First-principles data

compound  space group  case  observed  functional  remark  result
CdSiP2  I-42d  -  -  vdW-DF-cx  -  effective mass of electrons 0.34 mₑ
VOF3  P21/c  sheet, 2 layers  -  r2SCAN+D3(BJ)  -  valence band maximum below the vacuum level 10.29 eV
PdNi2Si2  P4/mbm  neutral Si vacancy, 30-atom cell  -  LDA  -  density of states N(E) averaged over approximately E_F ± 0.4 eV 0.310 states/eV per atom
α-TeVO4  -  (001) slab, 18.1 Å film  -  HSE12  -  theoretical electronic band gap 3.22 eV
FePt3  I4/mmm, tetragonal  (100) slab, 7.7 Å film  -  PBEsol  -  surface energy γ 2.33 J/m2
BaMnS2O8  P321  -  -  HISS  -  theoretical largest energy gap near the Fermi level 7.492 eV; theoretical HOMO-LUMO gap 7.492 eV; max. atomic spin moment m_s 4.500 Bohr magnetons
C14 TiCr2  P6_3/mmc, hexagonal  point defect Si_Cr (6-fold site), 1 in 24  -  r²SCAN  -  unit-cell parameter a 4.825 Å; length of lattice vector c 7.878 Å; avg. dopant–NN distance (6 neighbors) 2.457 Å; volume change per atom -0.022 %
NbCr2  I4_1/amd, tetragonal  -  NbCr2 (Fd-3m): volume = 14.13 Å³/atom (diffraction)  r²SCAN  -  cell volume per atom 13.7 Å^3/atom
Co2PtCu4  P1, triclinic  -  -  r²SCAN  doubtful: it includes the strain energy of another functional's geometry  Pt3Cu4–Co3Cu4 mixing energy (R3 endmembers as reference) -20.99 meV atom⁻¹
Ca2Ni3ZnSi4  P-4m2  neutral Si vacancy (site 2 of 3), 30-atom cell  -  r²SCAN  -  density of states N(E) averaged over approximately E_F ± 0.4 eV 0.471 states/eV per atom
PtSbTe  P2_13, cubic  (001) slab, 13.1 Å film  -  r2SCAN+SOC  doubtful: it includes the strain energy of another functional's geometry  surface energy γ 0.38 J/m2
HfTa4Si3  I4/mcm, tetragonal  -  -  PET-OMat-S (machine-learned potential)  -  second-order elastic constant C44 80.88 GPa; isotropic Poisson ratio (VRH) 0.271; polycrystalline longitudinal sound velocity 5.113 km s⁻¹; transverse wave speed c_T in a polycrystalline solid 2.866 km s⁻¹; θ_D from the mean sound velocity 374.4 K